Computed values

Q: What does PET-OMat-S (machine-learned potential) give for monoclinic LaAg3Zn (#8)?
A: The volume is 21.8 Å³ per atom.

Q: What does r²SCAN give for orthorhombic Ag2HgSnS2Se2 (#42) (biaxially strained by +2.4% in the (001) plane)?
A: The lowest optical phonon at the zone centre (negative if imaginary) is 16.99 cm⁻¹.

Task: estimate the r²SCAN result for tetragonal LaAu2B2C (#139).
Answer: energy of formation -0.31 eV per atom

Task: estimate the MACE-MPA-0 (machine-learned potential) result for BaSrPtGa (R3m).
Answer: bulk modulus 16 GPa

Q: What does HSE06 give for Mg3CdS4 (P-43m) (-2.25% uniaxial strain along [001], other dimensions held)?
A: The calculated band gap is 3.81 eV.

Q: What does PBEsol give for cubic MgHfIrZn (#216)?
A: The energy of formation is -0.46 eV per atom.

Q: What does PBEsol+D3(BJ) give for Al2PBi (Pmc21)?
A: The calculated band gap is 0.24 eV.

Q: What does r²SCAN give for GaAl4P4Bi (R3m)?
A: The density is 3.779 g/cm³, the mean distance to the nearest neighbour is 2.399 Å, the lattice constant a is 3.976 Å, the lattice constant c is 49.16 Å and the mean distance from the Bi site to its 4 nearest neighbours is 2.637 Å.

Q: What does SCAN give for Ba2FeSbO6 (Fm-3m) (remark: not the ground state)?
A: The mean electron mass is 0.59 electron masses.

Task: estimate the r²SCAN result for trigonal In6N2P3As (#156).
Answer: volume 22.6 Å³ per atom

Task: estimate the PET-OMAD-S (machine-learned potential) result for KGeH3 (R3m).
Answer: energy of formation -0.12 eV per atom

Task: estimate the HSE06 result for alpha-sodium aluminate.
Answer: onset of strong absorption (10 per μm) 7.335 eV, reflectance at 589 nm 5.637 %, refractive index at 589 nm 1.623, extinction coefficient at 589 nm 0.000, refractive index at 193 nm 1.798 and extinction coefficient at 193 nm 0.000
In the lab, NaAlO2 (Pna21) shows a refractive index of 1.566 (at 589 nm).

Q: What does SevenNet-0 (machine-learned potential) give for Mn2Fe2Ni (I4mm) (+0.5% uniaxial strain along [001])?
A: The volume is 11.0 Å³ per atom.

Task: estimate the HSE06 result for trigonal Fe2Ga3 (#164).
Answer: lowest optical phonon at the zone centre (negative if imaginary) 69.93 cm⁻¹

Task: estimate the r2SCAN+D3(BJ) result for triclinic TiTeSe2S2 (#2) (biaxially strained by +2.4% in the (100) plane).
Answer: energy relative to the unstrained cell 6.500 meV/atom and mean in-plane stress, positive in tension 1.748 GPa

Q: What does HSE06 give for Cs2CdSe2 (Ibam)?
A: The calculated band gap is 2.84 eV.

Q: What does HSE06 give for monoclinic CoPdNi4 (#10) (remark: doubtful: the cell isn't fully relaxed)?
A: The net moment is 1.01 μB per atom.

Q: What does PBEsol give for tetragonal YCuSi (#129)?
A: The volume is 17.8 Å³ per atom.
In experiments on YCuSi (P63/mmc), the volume is 18.49 Å³/atom (diffraction).

Task: estimate the LDA result for trigonal SrMg2F6 (#162).
Answer: lowest optical phonon at the zone centre (negative if imaginary) 101.7 cm⁻¹, mean electronic relative permittivity 2.082, long-wavelength refractive index (mean over directions) 1.443 and birefringence (extraordinary less ordinary index) -0.001

Task: estimate the PBEsol result for rhombohedral AgAl4 (#166) (remark: without LO-TO splitting).
Answer: top optical phonon 332 cm⁻¹

Q: What does PBEsol+D3(BJ) give for trigonal BaLuO6I (#149)?
A: The volume is 16.3 Å³ per atom.

Q: What does PET-OMAD-S (machine-learned potential) give for C (Fd-3m) (+1.2% biaxial strain in the (110) plane)?
A: The volume is 5.7 Å³ per atom.
In experiments on unstrained C (Fd-3m), the volume is 5.67 Å³/atom (diffraction).

Task: estimate the PBEsol result for rhombohedral RhSc2AlS6 (#148).
Answer: elastic constant C33 118.0 GPa, elastic constant C44 45.33 GPa, highest zone-centre vibration of the computed cell 358.7 cm⁻¹, energy of mixing from RhAl3S6 and RhSc3S6 in the R-3 structure 33.83 meV/atom, Poisson's ratio (Hill average) 0.278 and longitudinal speed of sound in a polycrystal 5.914 km/s

Q: What does r²SCAN give for tetragonal Y2Ag3 (#139)?
A: The density is 7.456 g/cm³, the mean distance to the nearest neighbour is 3.039 Å, the lattice constant a is 3.669 Å, the lattice constant c is 16.59 Å and the mean distance from the Y site to its 14 nearest neighbours is 3.302 Å.

Task: estimate the r²SCAN result for orthorhombic Ag4Al (#71).
Answer: longest distance from Al to its first shell of neighbours 2.912 Å

Task: estimate the PBEsol result for AgMg2GaS4 (I-42m).
Answer: mean electron mass 0.21 electron masses

Task: estimate the MACE-MPA-0 (machine-learned potential) result for MgCd4O5 (I-4).
Answer: shear modulus (Hill average) 22.89 GPa, Young's modulus (Hill average) 63.63 GPa, elastic constant C11 119.6 GPa, elastic constant C12 79.40 GPa, elastic constant C13 89.30 GPa and elastic constant C33 112.4 GPa

Task: estimate the HSE06 result for orthorhombic LuSc2In2N5 (#44).
Answer: calculated band gap 2.31 eV

Task: estimate the OFR2 result for CrB-type niobium monoboride (#63) (+1.6% biaxial strain in (001), no Poisson relaxation).
Answer: density of states within about 0.2 eV of the Fermi level 0.246 states/eV per atom, mean Fermi velocity 5.782 10⁵ m/s, energy relative to the unstrained cell 11.12 meV/atom and mean in-plane stress, positive in tension 9.746 GPa

Task: estimate the LAK result for GaAlAsSb (R3m).
Answer: volume 27.4 Å³ per atom

Q: What does HSE06 give for tetragonal Rb5AuO2Te (#123) (same cell size and shape as Rb5AgO2Te)?
A: The lowest optical phonon at the zone centre (negative if imaginary) is 43.38 cm⁻¹.

Q: What does TM give for hexagonal TiGe (#194)?
A: The density of states within about 0.2 eV of the Fermi level is 0.283 states/eV per atom and the mean Fermi velocity is 3.508 10⁵ m/s.